Computed values

cubic lutetium dihydride, (001) in-plane biaxial strain of -1% by DFT-PBEsol -> volume 10.1 A^3/atom [measured: unstrained LuH2 (Fm-3m): volume 10.62 Å³/atom (diffraction)]
monoclinic VPt3Se8 (P2/m, monoclinic) by PBE+D3(BJ) -> volume 20.0 A^3/atom
cubic HgTaO3 (Pm-3m, cubic) by SCAN -> volume 12.8 A^3/atom
CsCl-type titanium aluminide by DFT-r2SCAN -> volume 16.0 A^3/atom
Ga3Ti2AlO9 (P-3m1) by DFT-PBE -> volume 12.3 A^3/atom
FeSi-type RuSi (P213) by PET-OMat-S+D3(BJ) (machine-learned potential) -> volume 12.8 A^3/atom
trigonal CoPtNi4Cu2 (P3m1, trigonal), under 7.5 GPa by CHGNet 0.3.0 (machine-learned potential) -> volume 11.5 A^3/atom
wurtzite AlP (P63mc) by PET-OMAD-S+D3(BJ) (machine-learned potential) -> volume 20.0 A^3/atom
monoclinic Cd4SeSTe2 (Pm, monoclinic) by DFT-r2SCAN -> volume 31.1 A^3/atom
trigonal ReWS2Se2 (P3m1, trigonal), under 6 GPa by PBE+D3(BJ) -> volume 16.9 A^3/atom
orthorhombic SnSiO4 (Pmn21, orthorhombic), (001) in-plane biaxial strain of -1.2% by rigid-ion Morse (force field) -> volume 10.0 A^3/atom
Sr2HfTiO6 (P4/mmm), at 5 GPa by DFT-PBE -> volume 12.9 A^3/atom
tetragonal Nd2VCrO6 (P4/mmm, tetragonal) by DFT-PBE -> volume 11.5 A^3/atom
tetragonal VNb2GeSi5 (I4mm, tetragonal), under 3 GPa by DFT-PBE -> volume 14.2 A^3/atom
tetragonal NbVC (P4/nmm, tetragonal) by DFT-r2SCAN -> volume 12.2 A^3/atom
HfTiO4 (P21212) by PW91 -> volume 11.4 A^3/atom
LuVIn (Fmm2), +0.75% biaxial strain in the (010) plane by MACE-MPA-0 (machine-learned potential) -> volume 21.7 A^3/atom
rhombohedral ScYO3 (R-3c, rhombohedral) by SevenNet-l3i5 (machine-learned potential) -> volume 14.4 A^3/atom
AuTlSeTe (P3m1), at 2 GPa by MACE-MPA-0 (machine-learned potential) -> volume 30.9 A^3/atom
CdHgSeTe (R3m) by SevenNet-0 (machine-learned potential) -> volume 33.5 A^3/atom
orthorhombic titanium monosilicide (Cmmm, orthorhombic), (001) in-plane biaxial strain of +1% by DFT (LDA) -> volume 13.9 A^3/atom
cubic Y3TlZnP4 (P-43m, cubic), under 3 GPa by DFT-PBE -> volume 28.4 A^3/atom
monoclinic TiW3 (C2/m, monoclinic), uniaxially strained by -1% along [010] by DFT-r2SCAN -> volume 15.9 A^3/atom
beta-silicon nitride, starting from the P63/m structure by DFT-r2SCAN -> volume 10.4 A^3/atom [measured: volume 10.39 Å³/atom (150 K, diffraction)]